Simulation summary

PET-OMat-S (machine-learned potential) run on CoGe2Ni7Si2 in Pm, -1% isotropic strain within the (010) plane finished: average volume per atom = 11.3 A^3/atom
PBEsol+DMFT run on Co2In2Pd3 in C2/m, +3% biaxial strain parallel to (100), zero out-of-plane strain finished: largest paramagnetic-state d-shell local moment at long times = 1.494 μ_B, largest instantaneous d-shell moment m_inst = 1.821 μ_B, quasiparticle mass enhancement 1/Z = 5.071
PBEsol run on Co2Fe3Ni2 in R3m finished: density of states within about 0.2 eV of the Fermi energy = 1.403 states/eV per atom, spin polarization P close to the Fermi level = -12.49 %, max. atomic spin moment ms = 2.304 μ_B
HSE06 run on Ge3Si2C in P3m1, at 6 GPa finished: density of states within about 0.4 eV of the Fermi energy = 0.066 states/eV per atom
PBEsol run on Ti3NiS6 in R-3 finished: a = 5.763 Å, c lattice constant = 16.70 Å, theoretical density = 4.094 g/cm3, mean nearest-neighbour distance = 2.350 Å; vs lab value: a = 5.88, c = 16.98 Å (diffraction)
TASK run on ordered Ga0.5Al0.5As in P3m1, using the InAlAs2 cell parameters finished: computed smallest direct gap = 1.138 eV
r2SCAN+SOC run on MoTa in Fd-3m, using the WMo cell parameters finished: computed energy band gap = 0.00 eV
TASK run on CsNa4Cl5 in Immm (remark: doubtful) finished: hole conductivity effective mass (directional harmonic mean) = 1.178 m₀